formula, symmetry, system, theory, result, experimental value
ordered Ga0.5Al0.5P0.5Sb0.5, R3m, -2.25% biaxial strain in the (0001) plane, PBEsol, a-axis length 4.007 angstrom; c-axis lattice parameter 20.43 angstrom; density 4.375 g cm⁻³; average nearest-neighbor distance ⟨d_NN⟩ 2.427 angstrom; shortest Ga nearest-neighbour distance 2.423 angstrom; first-shell Ga bond distance (max.) 2.630 angstrom, -
ordered ZnSn0.5Si0.5O3, R3, +0.8% biaxial strain in the (0001) plane, PBEsol, a-axis length 5.118 angstrom; c-axis lattice parameter 13.61 angstrom; density 6.027 g cm⁻³; average nearest-neighbor distance ⟨d_NN⟩ 1.882 angstrom; shortest O nearest-neighbour distance 1.792 angstrom; first-shell O bond distance (max.) 2.045 angstrom, -
TaNbS2Te2, P-6m2, +1.5% biaxial strain in the (0001) plane, PBE+D3(BJ), a-axis length 3.497 angstrom; c-axis lattice parameter 12.16 angstrom; density 7.650 g cm⁻³; average nearest-neighbor distance ⟨d_NN⟩ 2.640 angstrom; shortest Te nearest-neighbour distance 2.774 angstrom; first-shell Te bond distance (max.) 2.774 angstrom, -
C14 Cr2Ta, -, at 5 GPa, PBEsol, a-axis length 4.809 angstrom; c-axis lattice parameter 7.918 angstrom; density 11.94 g cm⁻³; average nearest-neighbor distance ⟨d_NN⟩ 2.520 angstrom; shortest Cr nearest-neighbour distance 2.357 angstrom; first-shell Cr bond distance (max.) 2.451 angstrom, "Cr2Ta (C14, P63/mmc) at ambient pressure: density 11.2 g/cm³; Cr2Ta (MgZn2 type (C14), P63/mmc) at ambient pressure: a = 4.932, c = 8.082 Å (quenched samples, X-ray diffraction)"
ordered AlAs0.5P0.5, P-4m2, -1.5% uniaxial strain along [110], PBE, a-axis length 3.952 angstrom; c-axis lattice parameter 5.644 angstrom; density 3.012 g cm⁻³; average nearest-neighbor distance ⟨d_NN⟩ 2.414 angstrom; shortest Al nearest-neighbour distance 2.399 angstrom; first-shell Al bond distance (max.) 2.458 angstrom, -
lithium vanadium oxide (LiVO2), I4_1/amd, +2.4% uniaxial strain along [110], PBE, a-axis length 5.859 angstrom; c-axis lattice parameter 8.302 angstrom; density 4.192 g cm⁻³; average nearest-neighbor distance ⟨d_NN⟩ 2.026 angstrom; shortest V nearest-neighbour distance 2.011 angstrom; first-shell V bond distance (max.) 2.051 angstrom, unstrained LiVO2 (R-3m): density 4.4 g/cm³
iron rhenium oxide (FeReO5), P4/n, -, PBE+U, a-axis length 7.266 angstrom; c-axis lattice parameter 3.765 angstrom, -
magnesium scandium boride (MgScB4), Pmmm, -, PBEsol, a-axis length 3.108 angstrom; lattice constant b 3.500 angstrom; c-axis lattice parameter 5.318 angstrom; density 3.229 g cm⁻³; average nearest-neighbor distance ⟨d_NN⟩ 2.011 angstrom, -
platinum cobalt nickel boride (PtCo2NiB4), Pm, -0.5% biaxial strain in the (100) plane, r2SCAN, a-axis length 3.976 angstrom; lattice constant b 3.034 angstrom; c-axis lattice parameter 5.621 angstrom; density 10.17 g cm⁻³; average nearest-neighbor distance ⟨d_NN⟩ 1.962 angstrom; shortest Ni nearest-neighbour distance 2.085 angstrom, -
TiGeO4, Cmmm, +0.5% biaxial strain in the (010) plane, PBEsol, a-axis length 6.431 angstrom; lattice constant b 6.420 angstrom; c-axis lattice parameter 2.911 angstrom; density 5.099 g cm⁻³; average nearest-neighbor distance ⟨d_NN⟩ 1.919 angstrom; shortest O nearest-neighbour distance 1.902 angstrom, -
tin molybdenum sulfide (SnMoS4), Imma, -, PBEsol, a-axis length 6.545 angstrom; lattice constant b 7.548 angstrom; c-axis lattice parameter 10.61 angstrom; density 4.347 g cm⁻³; average nearest-neighbor distance ⟨d_NN⟩ 2.427 angstrom; shortest Mo nearest-neighbour distance 2.375 angstrom, -
tetragonal lanthanum oxyfluoride, -, -1.2% uniaxial strain along [110], PBEsol, a-axis length 4.019 angstrom; c-axis lattice parameter 5.793 angstrom; density 6.174 g cm⁻³; average nearest-neighbor distance ⟨d_NN⟩ 2.444 angstrom; shortest F nearest-neighbour distance 2.595 angstrom; first-shell F bond distance (max.) 2.897 angstrom, "unstrained LaOF (CaF2 type, Fm-3m): density 6 g/cm³ (X-ray density from lattice constants, X-ray diffraction); unstrained LaOF (γ, tetragonal, P4/nmm): a = 4.091, c = 5.852 Å (stabilised by excess fluoride)"
Ge3Si3N8, C2, +2% biaxial strain in the (010) plane, PBEsol, a-axis length 9.557 angstrom; lattice constant b 6.497 angstrom; c-axis lattice parameter 6.710 angstrom; density 4.625 g cm⁻³; average nearest-neighbor distance ⟨d_NN⟩ 1.774 angstrom; shortest N nearest-neighbour distance 1.742 angstrom, -
tin lead oxide (Sn9Pb3O16), C222, -, r2SCAN, a-axis length 12.40 angstrom; lattice constant b 12.42 angstrom; c-axis lattice parameter 6.411 angstrom; density 6.547 g cm⁻³; average nearest-neighbor distance ⟨d_NN⟩ 2.132 angstrom, -
1T-platinum disulfide, P-3m1, -, r2SCAN+D3(BJ), a-axis length 3.552 angstrom; c-axis lattice parameter 5.089 angstrom; density 7.742 g cm⁻³; average nearest-neighbor distance ⟨d_NN⟩ 2.387 angstrom; d_min(Pt–any atom) 2.387 angstrom, "a = 3.54, c = 5.02 Å (CdI2 type (C6)), density 7.66 g/cm³ (298 K)"
ScPbPI2, P-6m2, -, r2SCAN+rVV10, a-axis length 4.304 angstrom; c-axis lattice parameter 12.26 angstrom; density 4.534 g cm⁻³; average nearest-neighbor distance ⟨d_NN⟩ 2.944 angstrom, -
La-Cu-Al compound LaCuAl3, I4mm, -, PBE, a-axis length 4.292 angstrom; c-axis lattice parameter 10.75 angstrom; density 4.753 g cm⁻³; average nearest-neighbor distance ⟨d_NN⟩ 2.612 angstrom, -
V, Im-3m, -, PBEsol, a-axis length 2.966 angstrom; density 6.481 g cm⁻³; average nearest-neighbor distance ⟨d_NN⟩ 2.569 angstrom, "a = 3.025 Å (bcc), density 6.09 g/cm³ (bcc, 293 K)"
FeK2P2O7, P-42_1m, -, PBE+U, a-axis length 8.204 angstrom; c-axis lattice parameter 5.633 angstrom, -
Ba2LaCu3O7, Pmmm, +3% biaxial strain in the (001) plane, r2SCAN, a-axis length 3.997 angstrom; lattice constant b 4.044 angstrom; c-axis lattice parameter 11.50 angstrom; density 6.400 g cm⁻³; average nearest-neighbor distance ⟨d_NN⟩ 2.147 angstrom; shortest Ba nearest-neighbour distance 2.851 angstrom, "Ba2LaCu3O7 (Pmmm): a = 3.897, b = 3.934, c = 11.791 Å (X-ray powder diffraction, on the paper's own axes)"
Sc2NiGa8, P4/mmm, -, PBE, a-axis length 4.157 angstrom; c-axis lattice parameter 10.75 angstrom, -
SrLaAlO4, I4mm, -, PBEsol, a-axis length 3.753 angstrom; c-axis lattice parameter 12.41 angstrom; density 6.031 g cm⁻³; average nearest-neighbor distance ⟨d_NN⟩ 2.075 angstrom, "SrLaAlO4 (tetragonal, I4/mmm): density 5.93 g/cm³"
Rh-Ni-Cu-Al compound Rh2NiCu2Al5, C2/m, -, PBEsol, a-axis length 11.56 angstrom; lattice constant b 4.008 angstrom; c-axis lattice parameter 6.983 angstrom; density 6.374 g cm⁻³; average nearest-neighbor distance ⟨d_NN⟩ 2.455 angstrom; β (conventional cell) 122.0 °, -
Pd-Ni compound Pd2Ni3, C2/m, spins ferromagnetic, PBE, a-axis length 8.763 angstrom; lattice constant b 2.672 angstrom; c-axis lattice parameter 6.446 angstrom; density 10.09 g cm⁻³; average nearest-neighbor distance ⟨d_NN⟩ 2.545 angstrom; β (conventional cell) 121.9 °, -